Calculations on SiGe5N8 (space group Pm) (+0.75% shear strain between [010] and [001]) with PBEsol yield an E_strained − E_unstrained of 0.150 meV/atom and a shear component of the stress tensor of 0.535 GPa.
Calculations on VTa2NbO8 (space group Cmm2) (+2% biaxial strain in the (001) plane) with SevenNet-0 (machine-learned potential) yield a volume of 12.3 Å³/atom.
With rigid-ion Morse (force field), we obtain for SOD-MgO (-3% equibiaxial strain in (001), other strain components zero) an E_strained − E_unstrained of 20.16 meV/atom and an average in-plane normal stress (+ tensile, − compressive) of -7.675 GPa.
With PET-OMat-S (machine-learned potential), we obtain for In3Mg2As3 (space group P4mm) (remark: doubtful: it relaxed to a cell whose proportions differ from the given one's by over 8%; without LO-TO splitting) a top zone-centre optical mode of 189 cm⁻¹.
Calculations on SnMgO3 (space group C2/m) with PBE yield a D_calc of 4.822 g/cm^3, a mean distance to the closest neighbouring atom of 2.006 Å, a unit cell dimension a of 12.22 Å, a lattice parameter b of 3.273 Å, a c of 6.878 Å and a β angle of the conventional unit cell of 107.0 degrees.
With PBEsol, we obtain for L10-ordered GaMn (biaxially strained by +1.5% in the (001) plane) a net spin moment of 1.20 μB/atom.
With r²SCAN, we obtain for PbGeCSi (space group R3m) (pressure: 16 GPa) a density of electronic states g(E) within roughly 0.2 eV on either side of the Fermi level of 0.294 states/eV per atom and a Fermi-surface average of v_F of 11.08 10⁵ m/s.
Calculations on ReSSe (space group P-3m1) (biaxially strained by -2% in the (0001) plane) with rev-vdW-DF2 yield a density of electronic states g(E) within roughly 0.2 eV on either side of the Fermi level of 0.617 states/eV per atom.
With revTPSS, we obtain for SnTi6Sb (space group P-6m2) (pressure: 7.5 GPa) a density of electronic states g(E) within roughly 0.2 eV on either side of the Fermi level of 1.143 states/eV per atom.
Calculations on colquiriite-type GaCaLiF6 with PBE0@PBE yield a computed band gap E_g of 9.45 eV.
Calculations on SnSi3 (space group R-3m) with r²SCAN yield a computed band gap E_g of 0.00 eV.
With PBEsol, we obtain for ZnKSb (space group P6_3mc) a volume of 34.4 Å³/atom. In the lab, ZnKSb (P63/mmc) shows a volume of 31.24 Å³/atom (diffraction).